According to HSE, ordered Ga0.5Al0.5N (P4/nmm, No. 129) has a calculated minimum vertical band gap of 3.673 eV. At the DD-r2SCANH level, Ag3LiSe4Ti (P-43m, No. 215) shows a calculated minimum vertical band gap of 2.822 eV. According to TASK, Al2As3BiIn2 (Pmm2, No. 25) has a calculated minimum vertical band gap of 0.688 eV. At the r2SCAN0 level, CuAlTe2 (I-42d) (-1.5% biaxial strain in the (100) plane) shows a calculated minimum vertical band gap of 3.066 eV, a ΔE vs. the undeformed cell of 3.187 meV per atom and an average in-plane stress (tensile positive) of -1.210 GPa. As measured, unstrained CuAlTe2 (I-42d) has a band gap of 2.06 eV. According to TASK, Al3NAs2 (I-4m2) (+3% biaxial strain in the (001) plane) has a calculated minimum vertical band gap of 1.768 eV. At the MS1 level, Pb3S6Sn2Zn (C2/m, No. 12) shows a calculated minimum vertical band gap of 0.563 eV. According to HSE, Ca3STe2 (P-3m1, No. 164) has a calculated minimum vertical band gap of 3.240 eV. At the r2SCAN+D3(BJ) level, ClLuO4Sb2 (P4/mmm, No. 123) shows a calculated minimum vertical band gap of 1.838 eV. According to HISS, Ga6N8SnZn (P-42m, No. 111) has a calculated minimum vertical band gap of 2.888 eV. According to GGA-PBEsol, P2SrZn2 (P-3m1, No. 164) has a calculated minimum vertical band gap of 0.899 eV. When it is measured, the smallest direct gap is 1.89 eV (powder, diffuse reflectance). At the HSE level, MgO6V2 (C2/m, No. 12) ((001) plane strained biaxially by +0.8%) (remark: doubtful: this method may have relaxed the cell to another structure than the given one) shows a calculated minimum vertical band gap of 4.342 eV. According to HSE, ordered KSe0.75S0.25 (P3m1, No. 156) has a calculated minimum vertical band gap of 2.076 eV. At the LC-ωPBE level, Ra2ZrSnO6 (Fm-3m) (+2% biaxial strain in the (001) plane) shows a calculated minimum vertical band gap of 10.89 eV. At the HSE level, weberite-type La3O7Ta (under uniaxial strain of +1% in the [100] direction) shows a calculated minimum vertical band gap of 5.124 eV. In experiments on unstrained La3O7Ta (orthorhombic weberite, Cmcm), the band gap is 4.6 eV. According to HSE, HfN2Zn (I-42d, No. 122) has a calculated minimum vertical band gap of 3.818 eV. According to HSE, Cd2S2Se2Ti (Fmm2, No. 42) (constrained to the Cd2SnSe2S2 lattice) has a calculated minimum vertical band gap of 2.548 eV. According to DSH, Ba2GaVO6 (Fm-3m) (on the lattice of Ba2GaTaO6) has a calculated minimum vertical band gap of 3.476 eV. According to HSE, F4LaRb (P4/mmm, No. 123) has a calculated minimum vertical band gap of 8.976 eV. At the GGA-PBEsol level, N2SiZn (I-42d, No. 122) ((001)-plane biaxial strain: +1%, cell clamped out of plane) shows a calculated minimum vertical band gap of 3.248 eV. According to B1WC, S3Zr (P21/m, No. 11) has a calculated minimum vertical band gap of 2.127 eV. Experimentally, it has a smallest direct gap of 2.57 eV (ZrSe3 type, single crystal, E perpendicular to b, optical absorption). According to DD-r2SCANH, Rh2O3(II)-type Ga2O3 ((100)-plane biaxial strain: +2%, cell clamped out of plane) has a calculated minimum vertical band gap of 4.977 eV. In the lab, unstrained Ga2O3 (β, monoclinic, C2/m) shows a smallest direct gap of 4.76 eV. At the HSE level, BeO (P42/mnm) (-2% uniaxial strain along [110]) shows a calculated minimum vertical band gap of 9.263 eV, a ΔE vs. the undeformed cell of 3.244 meV per atom and a uniaxial stress σ (positive in tension) of -7.331 GPa. Measurements on unstrained BeO (wurtzite, P63mc) find a band gap of 10.6 eV. According to DSH+SOC, MgNa2STe2Zn (Cm, No. 8) has a calculated minimum vertical band gap of 3.259 eV. At the DD-RSH-CAM level, Sr4SnTe5 (I4/mmm) shows a calculated minimum vertical band gap of 1.214 eV.